Calculated properties

With HSE06, we obtain for CdBe₄Te₅ (space group P-4m2) a computed direct gap E_g^dir of 2.31 eV.

Calculations on Cu₃TaTe₃Se (space group R3m) with HSE06 yield a computed direct gap E_g^dir of 2.39 eV.

Calculations on CsLaSiO₄ (space group P2₁2₁2₁) with HSE06 yield a computed direct gap E_g^dir of 6.31 eV and a computed band gap with SOC of 6.27 eV.

Calculations on Ag₃Au₃Ta₂Te₈ (space group R3m) with HSE06 yield a computed direct gap E_g^dir of 2.03 eV.

Experimentally, BaZrN2 (P4/nmm) has a smallest direct gap of 1.99 eV (298 K, diffuse reflectance). Calculations on BaZrN₂ (space group P4/nmm) with B3LYP yield a computed direct gap E_g^dir of 2.60 eV, a mass density of 5.69 g cm⁻³ and a decomposition energy ΔE_d (compound minus competing phases) of -143 meV atom⁻¹.

Calculations on YBeVO4 (space group Pnma) with HSE06 yield a computed direct gap E_g^dir of 3.00 eV and a computed band gap with SOC of 2.99 eV.

Calculations on Li₂Cu₇V₃Te₁₂ (space group Cmm2) with r²SCANh yield a computed direct gap E_g^dir of 0.86 eV, a mass density of 5.55 g cm⁻³ and a decomposition energy ΔE_d (compound minus competing phases) of 80 meV atom⁻¹.

Calculations on RbAuGe₂Cl₆ (space group Pa-3) with r2SCAN yield a computed direct gap E_g^dir of 3.45 eV.

In the lab, Ga0.25Al0.75As (alloy, F-43m) shows a smallest direct gap of 2.42 eV (300 K, Schottky barrier photoresponse). Calculations on GaAl₃As₄ (space group P-43m) with HSE06 yield a computed direct gap E_g^dir of 2.07 eV.

With HSE06, we obtain for RbCaI3 (space group Pnma) a computed direct gap E_g^dir of 4.53 eV.

Calculations on MgGa₂SnO₆ (space group R3) with HSE06 yield a computed direct gap E_g^dir of 4.59 eV, a mass density of 6.07 g cm⁻³ and a decomposition energy ΔE_d (compound minus competing phases) of 65 meV atom⁻¹.

With HSE06, we obtain for Cs₂PdTe (space group Cmcm) a computed direct gap E_g^dir of 2.06 eV, a computed band gap with SOC of 2.03 eV, a mass density of 5.17 g cm⁻³ and a decomposition energy ΔE_d (compound minus competing phases) of 19 meV atom⁻¹.

Calculations on AlVO₄ (space group C2/m) with r²SCANh yield a computed direct gap E_g^dir of 3.68 eV, a mass density of 3.73 g cm⁻³ and a decomposition energy ΔE_d (compound minus competing phases) of 13 meV atom⁻¹.

Calculations on BeGaNS (space group R3m) with r2SCAN yield a computed direct gap E_g^dir of 0.38 eV.

Calculations on Rb8AuIn11 (space group R-3c) with r²SCANh yield a computed direct gap E_g^dir of 1.17 eV, a mass density of 4.40 g cm⁻³ and a decomposition energy ΔE_d (compound minus competing phases) of -2 meV atom⁻¹.

With HSE06, we obtain for LaBi₂Te₄I (space group R3m) a computed direct gap E_g^dir of 1.36 eV.

In experiments on Ge2SeS (alloy, Pnma), the smallest direct gap is 1.38 eV (polarised absorption and photoreflectance). Calculations on Ge₂SeS (space group R3m) with r²SCANh yield a computed direct gap E_g^dir of 2.52 eV, a mass density of 3.86 g cm⁻³ and a decomposition energy ΔE_d (compound minus competing phases) of 114 meV atom⁻¹.

Calculations on LuBi₃O₆ (space group R-3) with HSE06 yield a computed direct gap E_g^dir of 3.58 eV.

With HSE06, we obtain for RbK₂InAs₂ (space group Pbcm) a computed direct gap E_g^dir of 1.30 eV.

With HSE06, we obtain for Ti₃Po₂O₁₀ (space group P-1) a computed direct gap E_g^dir of 4.24 eV, a computed band gap with SOC of 3.79 eV, a mass density of 6.74 g cm⁻³ and a decomposition energy ΔE_d (compound minus competing phases) of 36 meV atom⁻¹.

In experiments on Si2Te3 (P-31c), the band gap is 2.2 eV. In experiments on Si2Te3 (hexagonal, P-31c), the band gap is 1.89 eV and the density is 4.5 g/cm³. With HSE06, we obtain for Si₂Te₃ (space group R3) a computed direct gap E_g^dir of 2.59 eV, a computed band gap with SOC of 2.40 eV, a mass density of 3.09 g cm⁻³ and a decomposition energy ΔE_d (compound minus competing phases) of 8 meV atom⁻¹.

With HSE06, we obtain for Sn(TeO₃)₂ (space group P2₁/c) a computed direct gap E_g^dir of 4.98 eV.

Calculations on V₂CO (space group R-3m) with HSE06 yield a computed direct gap E_g^dir of 0.91 eV.

With r²SCAN+rVV10, we obtain for InGaSe₃ (space group Cm) a computed direct gap E_g^dir of 0.88 eV.